With HSE06, we obtain for Ni incorporated on the Mn sublattice (site 2 of 2) in Mn₆GaGe [P6̄m2, #187] (1 in 18) a density of states N(E) averaged over approximately E_F ± 0.4 eV of 0.397 states/eV per atom, a spin polarization near the Fermi level of -27.61 %, a M_tot per cell of 58.06 Bohr magnetons and a largest atomic spin magnetic moment of 3.554 Bohr magnetons.
With optPBE-vdW, we obtain for a (001)-oriented Pd₇Cu₄In surface [P1̄, #2] (6.6 Å film) a calculated energy gap of 0.00 eV.
Calculations on a (110)-oriented ScPd₅Zn₄ surface [P4/mmm, #123] (4.5 Å film) with r²SCAN yield a density of states N(E) averaged over approximately E_F ± 0.2 eV of 0.460 states/eV per atom.
Calculations on the (110) surface of Pd2Au2Cu [C2/m] (10.6 Å film) with PBEsol yield a γ_surf of 1.71 J/m2.
Calculations on the (010) surface of RhAsS [Pca21] (11.5 Å film) with HISS yield an ionization energy of 5.60 eV.
With OFR2, we obtain for F incorporated on the N sublattice (next to 3 Ta and 3 V) in TaNbV₂N₄ [P6̄m2, #187] (1 in 16) (remark: doubtful: it includes the strain energy of another functional's geometry) a substitutional energy of 1.50 eV.
Calculations on Se incorporated on the Te sublattice (next to 1 Bi and 5 Sn) in Sn₄BiTe₅ [I4/m, #87] (1 in 15) with LDA yield a density of states N(E) averaged over approximately E_F ± 0.4 eV of 0.377 states/eV per atom.
Calculations on a (001)-oriented AuAg₆Zn₂ surface [C2/m, #12] (9.5 Å film) with r²SCAN yield a mean nearest-neighbour distance of 2.686 Å, a slab thickness between the outermost nuclei of 7.785 Å and a minimum nearest-neighbour distance of 2.623 Å.
Calculations on Pd substituting for Pt in BaPt2Al2 [I4/mmm] (10% Pd) with PBEsol yield a density of states N(E) averaged over approximately E_F ± 0.4 eV of 0.512 states/eV per atom.
With optB86b-vdW, we obtain for a thin film exposing the (110) face of BeSnSb₂ (about 11 Å thick (on the ordered crystal's own axes), with P for the outermost Sb) (remark: doubtful: the gap is so narrow that the bands may be crossed or inverted) a calculated E_g^dir of 0.181 eV.
With PBEsol+DMFT, we obtain for a thin film exposing the (100) face of CoSe₂ (about 9 Å thick, with S for the outermost Se) a max. long-lived d moment (PM state) of 0.400 Bohr magnetons, a maximum instantaneous local moment of a d shell of 1.447 Bohr magnetons and a mass enhancement m*/m of 1.523.
With HSE06, we obtain for a (110)-oriented ScTiO surface [P4/nmm, #129] (6.6 Å film) a density of states N(E) averaged over approximately E_F ± 0.2 eV of 0.511 states/eV per atom.
With r²SCAN+D3(BJ), we obtain for a (112̄0)-oriented RbLaSe₂ surface [R3̄m, #166] (13.2 Å film) a γ_surf of 0.71 J/m2.
Calculations on the (10-11) surface of In2Se [P-3m1] (8.9 Å film) with LDA yield an electron work function of 4.02 eV.
Calculations on a (001)-oriented IrGe₄ surface [Ccce, #68] (8.5 Å film) with HSEsol yield a density of states N(E) averaged over approximately E_F ± 0.2 eV of 0.386 states/eV per atom.
With BEEF-vdW, we obtain for 1T'-TaTe₂ [C2/m, #12] a mean atomic volume of 28.0 Å³/atom. Experimentally, TaTe2 (C2/m) has a volume of 26.32 Å³/atom (diffraction).
With r²SCAN, we obtain for a neutral Ag vacancy in Mg4Ag3 [R-3] (28-atom cell) (remark: doubtful: the result may have an error that comes from the set-up or the analysis) an average outward movement of the atoms coordinating the defect site of -0.023 Å.
With SOGGA, we obtain for a (100)-oriented HfTi₄MoN₆ surface [C2/m, #12] (9.1 Å film) an electron work function of 3.43 eV.
With r²SCAN, we obtain for Li₃MgW₂Pd₁₈ [I4mm, #107] a calculated energy gap of 0.00 eV.
With PBEsol+DMFT, we obtain for CaRh₂GeP [I4mm, #107] a max. long-lived d moment (PM state) of 0.080 Bohr magnetons, a maximum instantaneous local moment of a d shell of 1.168 Bohr magnetons and a mass enhancement m*/m of 1.083.
With PBEsol, we obtain for a (112̄0)-oriented TiAuAl surface [P6̄m2, #187] (4.3 Å film) (remark: doubtful) a density of states N(E) averaged over approximately E_F ± 0.2 eV of 1.390 states/eV per atom.
With r²SCAN+SOC, we obtain for SrSnS₂F [P4/nmm, #129] a density of states N(E) averaged over approximately E_F ± 0.2 eV of 0.173 states/eV per atom.
Calculations on a (101)-oriented Nb₈Ru surface [I4/mmm, #139] (6.1 Å film) with HSE06 yield a calculated energy gap of 0.00 eV.
Calculations on the (100) surface of UPAs [P4/nmm] (9.5 Å film) with r²SCAN yield a magnetization M of 0.56 μ_B/atom.